According to HSE12, NaZn2GaO4 in I-42m (+2% biaxial strain in the (110) plane, other dimensions held) has a calculated smallest direct gap of 3.721 eV. At the HSE03 level, Al2BAs3 in Imm2 (+1% biaxial strain in the (100) plane, other dimensions held) shows a calculated smallest direct gap of 1.588 eV, an energy relative to the unstrained cell of 2.851 meV/atom and a mean in-plane stress, positive in tension of 2.306 GPa. According to HSE06, CsAcTeSe in R3m (+1% uniaxial strain along [11-20], other dimensions held) has a calculated smallest direct gap of 3.092 eV. At the GW (G0W0 from PBE) level, CsBr3 in P-1 shows a calculated smallest direct gap of 4.223 eV. According to RS-DDH, Sc2SrS4 in I422 (on the lattice of SrAl2S4) has a calculated smallest direct gap of 2.825 eV. According to r2SCAN+D3(BJ), Ba2Al2Se5 in P-3m1 has a calculated smallest direct gap of 2.252 eV. At the vdW-DF2 level, PbCl2 in P2_1/m shows a calculated smallest direct gap of 3.503 eV. As measured, PbCl2 (orthorhombic, Pnma) has a band gap of 4.88 eV (298 K). At the r2SCAN+D3(BJ) level, C2HgN2S2 in C2/m (at 1 GPa) shows a calculated smallest direct gap of 2.687 eV. According to PBE0-1/3, CdYCsCl6 in P312 (on the lattice of CsYCdBr6) has a calculated smallest direct gap of 6.718 eV. At the HSE06 level, TiCaO3 in R-3 shows a calculated smallest direct gap of 5.436 eV. In the lab, TiCaO3 (orthorhombic perovskite, Pnma) shows a smallest direct gap of 3.5 eV (Gamma-Gamma, approximate). According to TASK, LaOBr in P4/nmm has a calculated smallest direct gap of 5.224 eV. Experiment gives LaOBr (P4/nmm) a band gap of 5.35 eV (powder, diffuse reflectance). According to DD-r2SCANH, TiMgNa2Se4 in I-4 (at 1 GPa) has a calculated smallest direct gap of 3.934 eV. According to HSE06, BeO in P6_3/m (at 3 GPa) has a calculated smallest direct gap of 8.422 eV. Measurements on BeO (wurtzite, P63mc) at ambient pressure find a band gap of 10.6 eV. According to GW (G0W0 from r2SCAN), BiYK2S4 in P2/m (+2.25% uniaxial strain along [100], other dimensions held) has a calculated smallest direct gap of 3.405 eV. At the LDA level, MgCN2 in R-3m shows a calculated smallest direct gap of 4.340 eV. At the GLLB-SC level, fluorite-type BaF2 (-3% biaxial strain in the (001) plane) shows a calculated smallest direct gap of 12.74 eV. In the lab, unstrained BaF2 (Fm-3m) shows a smallest direct gap of 11.0 eV (far-UV reflectance).